1. ordered Si$_{0.5}$Ge$_{0.5}$ (#156): r²SCAN unit-cell parameter a 3.906 Å, cell parameter along the c axis 6.450 Å
2. ordered Ge$_{0.625}$Si$_{0.375}$ (#8): GGA-PBE unit-cell parameter a 27.16 Å, unit-cell parameter b 3.983 Å, cell parameter along the c axis 6.883 Å, angle β between the conventional lattice vectors a and c 104.7 degrees
3. CrSn$_{2}$, (0001) film, thickness ≈ 7 Å: GGA-PBEsol unit-cell parameter a 5.248 Å, unit-cell parameter b 9.090 Å, ⟨d$_{NN}$⟩ 2.820 Å, z$_{max}$ − z$_{min}$ of the atomic positions 5.255 Å
4. ScAlO3 (R3c), Pb substituting for Al, 12.5% Pb: r²SCAN unit-cell parameter a 5.149 Å, cell parameter along the c axis 13.56 Å, mean distance between the dopant and its 6 nearest neighbours 2.267 Å, ΔV/V (per-atom volumes) 6.374 %
5. magnesium silicon nitride (#166): GGA-PBE unit-cell parameter a 2.850 Å, cell parameter along the c axis 14.68 Å [expt.: a = 2.838, c = 14.558 Å (powder)]
6. GeSi$_{5}$ (#164), Al$_{Ge}$, substituted fraction x = 1/8: GGA-PBE unit-cell parameter a 3.907 Å, cell parameter along the c axis 19.14 Å, mean distance between the dopant and its 4 nearest neighbours 2.433 Å, ΔV/V (per-atom volumes) 0.270 %
7. Ga4AlP5 (Imm2): GGA-PBE unit-cell parameter a 3.894 Å, unit-cell parameter b 19.46 Å, cell parameter along the c axis 5.503 Å, theoretical density 3.669 g/cc, ⟨d$_{NN}$⟩ 2.382 Å, minimum interatomic distance 2.379 Å
8. W6Mo (C2/m): GGA-PBEsol unit-cell parameter a 18.09 Å, unit-cell parameter b 4.461 Å, cell parameter along the c axis 2.727 Å, theoretical density 18.19 g/cc, ⟨d$_{NN}$⟩ 2.725 Å, angle β between the conventional lattice vectors a and c 95.72 degrees
9. shandite-type Rh$_{3}$Pb$_{2}$Se$_{2}$: GGA-PBEsol unit-cell parameter a 5.722 Å, cell parameter along the c axis 14.39 Å [expt.: a = 5.724 Å (X-ray diffraction)]
10. TaW (#65), Mo$_{W}$, doped with 12.5% molybdenum: r²SCAN unit-cell parameter a 3.229 Å, unit-cell parameter b 4.612 Å, cell parameter along the c axis 4.519 Å, mean distance between the dopant and its 8 nearest neighbours 2.792 Å, ΔV/V (per-atom volumes) -0.156 %
11. ordered W$_{0.75}$Mo$_{0.25}$SSe (#187), As$_{Se}$ (next to 3 Mo), substituted fraction x = 1/12: PBE+D3(BJ) unit-cell parameter a 3.211 Å, cell parameter along the c axis 24.76 Å, mean distance between the dopant and its 3 nearest neighbours 2.535 Å, ΔV/V (per-atom volumes) -0.532 %
12. zirconium silicate (#141): LDA unit-cell parameter a 6.564 Å, cell parameter along the c axis 5.938 Å, theoretical density 4.759 g/cc, ⟨d$_{NN}$⟩ 1.701 Å, average distance from Zr to its 8 nearest neighbors 2.180 Å [expt.: a = 6.61, c = 6 Å (zircon), density 4.7 g/cm³ (zircon, mineral)]